Simulation summary

* Pb5HfV4O15 (space group Pmm2): PBE+U cell length a 3.891 Å, b lattice parameter 19.28 Å, cell parameter along the c axis 4.865 Å
* ScB3N4 (space group C2/m): rev-vdW-DF2 cell volume per atom 10.0 Å³ per atom
* BaSnSTe (space group Pmm2): GGA-PBEsol cell volume per atom 33.2 Å³ per atom
* CoNiSe2 (space group P-3m1), -1% biaxial strain in the (0001) plane: GGA-PBEsol strain along the (0001) plane normal 1.056 %
* VTaC2 (space group I4_1/amd): GGA-PBEsol cell length a 4.316 Å, cell parameter along the c axis 8.581 Å, calculated density 10.63 g/cc, mean NN distance 2.120 Å, minimum first-shell distance around Ta 2.158 Å, longest Ta bond length in the first coordination shell 2.183 Å
* elemental sulfur (space group Pm-3m): vdW-DF-cx electronic density of states near the Fermi level (within about 0.2 eV) 0.463 states/eV per atom, modulus of rigidity (Hill average) 17.73 GPa, E_Hill 50.01 GPa, elastic constant C11 144.3 GPa, elastic constant C12 67.13 GPa, elastic constant C44 9.90 GPa [measured: S (Fddd): Young's modulus 19.5 GPa; S (orthorhombic, Fddd): shear modulus 5.3 GPa (single crystal, 298 K, isotropic average)]
* AlWN2 (space group P-3m1): GGA-PBE E_form -0.60 eV per atom
* In2Ga3P2As3 (space group Imm2), at 2 GPa: r²SCAN harmonic average of the effective mass of holes over crystal directions 0.153 mₑ
* 3R-niobium(IV) sulfide: vdW-DF-cx cell volume per atom 18.8 Å³ per atom
* ordered Ga0.75In0.25N (space group I4/mmm): GGA-PBEsol lowest ω_opt(Γ) (< 0 if imaginary) -56.83 1/cm
* ordered Sc0.5Al0.5N (space group P4/mmm), -1% uniaxial strain along [100]: GGA-PBEsol (remark: doubtful) lowest ω_opt(Γ) (< 0 if imaginary) 186.3 1/cm
* hexagonal caesium magnesium chloride, -3.6% biaxial strain in the (0001) plane: GGA-PBE lowest ω_opt(Γ) (< 0 if imaginary) 34.24 1/cm, mean electronic dielectric constant ε∞ 2.751
* wurtzite InAs (space group P63mc), +2% uniaxial strain along [1-100]: PBEsol+D3(BJ) total energy per atom referenced to zero strain 2.367 meV/atom, applied uniaxial stress (σ > 0 for tension) 1.445 GPa
* beta′-ZnAg (space group Pm-3m): GGA-PBE cell volume per atom 16.1 Å³ per atom [measured: volume 15.72 Å³/atom (diffraction)]
* MoSe2, sheet: DFT-LDA electron affinity 3.95 eV
* Li2H2OSe (space group Pm): PBE+D3(BJ) avg. 1NN shell distance (Se site) 1.496 Å
* LiInV2O6 (space group P4/mmm): GGA-PBEsol calculated density 5.071 g/cc, mean NN distance 2.010 Å, cell length a 3.716 Å, cell parameter along the c axis 7.580 Å, average of the 12 shortest interatomic distances from the Li site 2.640 Å
* HfGeSi2O8 (space group I-4m2), +1.6% biaxial strain in the (001) plane: GGA-PBE calculated minimum direct band gap 1.209 eV
* PdZr3Ni2Si3 (space group P3m1): SevenNet-0 (machine-learned potential) cell volume per atom 17.8 Å³ per atom
* NaFeMnO4 (space group Imma): PBE+U maximum atom-resolved spin moment 4.260 μ_B
* H2Mg2SiO5 (space group Imm2): GGA-PBEsol electron effective mass m* 0.46 mₑ
* Si5C (space group P3m1): GGA-PBE cell volume per atom 16.9 Å³ per atom
* LaScNb2O8 (space group I-4), +3% uniaxial strain along [001], other dimensions held: GGA-PBEsol (remark: doubtful) harmonic average of the effective mass of holes over crystal directions 1.712 mₑ
* Lu6Ni2Ga (space group Immm): GGA-PBE cell volume per atom 22.7 Å³ per atom